formula, symmetry, case, method, remark, result, lab value
YCrO3, Pnma, -, RPBE+U, not the ground state, largest spin moment on one atom 2.880 μB, "ordered moment = 2.45 μB (orthorhombic perovskite, for Cr, 12 K, neutron powder diffraction)"
Fe2SbPSe6, -, atomically thin sheet, r2SCAN+rVV10, -, largest spin moment on one atom 1.146 μB, -
SrFe2O3, Cmmm, -, DFT-PBEsol, doubtful, largest spin moment on one atom 2.647 μB, -
NbTi3O8, C222, "(001) in-plane biaxial strain of +1%, no out-of-plane cell relaxation", DFT-PBE, -, "largest spin moment on one atom 0.128 μB; energy relative to the unstrained cell 2.507 meV/atom; mean in-plane stress, positive in tension 3.499 GPa", -